DFT results

crystal & symmetry & case & method & remark & result & experiment \\
\hline
orthorhombic Ir₃WO₈ & Immm & - & optB86b-vdW & doubtful: it includes the strain energy of another functional's geometry & enthalpy of mixing ΔH_mix from the P42/mnm end members IrO₂ and WO₂ -19.31 meV per atom & - \\
Y3CuO6 & P-1 & - & MACE-MPA-0 (machine-learned potential) & - & VRH shear modulus G 55.72 GPa; E_VRH 147.9 GPa; isotropic Poisson ratio (VRH) 0.327; speed of sound (longitudinal, polycrystalline) 6.399 km/s; transverse acoustic velocity vT in polycrystalline form 3.243 km/s; Debye temperature from elastic constants 456.1 K & - \\
As2SSe2 & R-3m & - & MACE-MPA-0+D3(BJ) (machine-learned potential) & - & VRH shear modulus G 16.23 GPa; E_VRH 42.72 GPa; C11 90.06 GPa; C12 27.74 GPa; C13 21.71 GPa; C33 46.30 GPa & - \\
trigonal MgLaCu₂Ge₂ & P3̄m1 & - & DFT (PBEsol) & without LO-TO splitting & highest-frequency Γ mode without LO–TO splitting 255 cm^-1 & - \\
monoclinic PbCl₂ & P2₁/m & (100) plane strained biaxially by +0.5% & SevenNet-l3i5 (machine-learned potential) & - & cell volume per atom 31.0 Å3/atom & unstrained PbCl2 (Pnma): volume = 25.91 Å³/atom (diffraction) \\
BaCu2GeS4 & P3121 & +1.6% biaxial strain in the (0001) plane, other dimensions held & DFT (PBEsol) & - & min. optical phonon freq. at Γ (imag. as negative) 46.60 cm^-1 & - \\
Sr6S5 & C2/m & - & PET-MAD-S 1.6+D3(BJ) (machine-learned potential) & - & cell volume per atom 29.5 Å3/atom & - \\
spinel Mg₂GeO₄ & - & - & DFT-LDA & doubtful: it includes the strain energy of another functional's geometry & formation energy per atom -2.74 eV atom⁻¹ & - \\
TiNbVW & F-43m & +1.5% biaxial strain in the (001) plane & PET-OMAD-S (machine-learned potential) & - & min. optical phonon freq. at Γ (imag. as negative) 144.3 cm^-1 & - \\
trigonal Zn₂MnI₆ & P3̄1m & - & rVV10 & - & me* 0.62 m0 & - \\
wurtzite SiGe & P6₃mc & (0001) plane strained biaxially by -1.2% & r2SCAN meta-GGA & - & a-axis length 3.857 Å; c-axis lattice parameter 6.473 Å; density 4.012 g/cm^3; average nearest-neighbor distance 2.376 Å; minimum first-shell coordination distance d_min of Ge 2.376 Å; longest Ge bond length in the first coordination shell 2.408 Å & - \\
orthorhombic Ga₃InAs₂Sb₂ & Pmm2 & - & DFT (PBEsol) & - & formation energy per atom -0.15 eV atom⁻¹ & - \\
orthorhombic Sc₅In₃N₈ & Pmmm & - & GW (G₀W₀@HSE06) & - & calculated band gap Eg 1.91 eV & - \\
trigonal BaVBiO₆ & P312 & - & r2SCAN+D3(BJ)-ATM & - & min. optical phonon freq. at Γ (imag. as negative) -69.23 cm^-1; mean electronic dielectric constant ε∞ 5.236; orientationally averaged refractive index in the long-wavelength limit 2.288 & - \\
CaRu2GeP & I4mm & - & PET-OMat-S (machine-learned potential) & - & min. optical phonon freq. at Γ (imag. as negative) 145.6 cm^-1 & - \\
chalcopyrite AgAlS2 & I-42d & - & r2SCAN meta-GGA & - & density 3.903 g/cm^3; average nearest-neighbor distance 2.333 Å; a-axis length 5.723 Å; c-axis lattice parameter 10.34 Å; mean S–neighbor distance (4 nearest neighbors) 2.410 Å & density = 3.94 g/cm³ (chalcopyrite), a = 5.7 Å (chalcopyrite, 300 K) \\
orthorhombic Si₅C & Imm2 & under 4.5 GPa & DFT (PBEsol) & doubtful & bulk resistivity at room temperature 57.4 μΩ-cm & - \\
tetragonal Cs₂Rb₂OIBr & I4mm & - & DFT (PBEsol) & doubtful & static k value 8.8 & - \\
hexagonal AlB₂ & P6/mmm & -1% uniaxial deformation along [0001] & r2SCAN meta-GGA & - & min. optical phonon freq. at Γ (imag. as negative) 313.5 cm^-1 & - \\
CuV2O6 & P-1 & +1% uniaxial strain along [001], other dimensions held & r2SCAN meta-GGA & - & calculated band gap Eg 1.35 eV & - \\
Zr2VTiSi4 & Pm & - & DFT (PBEsol) & - & bulk resistivity at room temperature 49.6 μΩ-cm & - \\
Pt10SnGe & P-1 & - & DFT (PBEsol) & - & speed of sound (longitudinal, polycrystalline) 3.906 km/s; transverse acoustic velocity vT in polycrystalline form 1.395 km/s; Debye temperature from elastic constants 189.6 K & - \\
La2Co4AsP3 & Amm2 & - & MACE-MPA-0 (machine-learned potential) & - & bulk modulus 109 GPa & - \\
Rb2CdF2I2 & I4/mmm & - & HSE06 hybrid DFT & - & calculated lowest direct bandgap 3.721 eV & - \\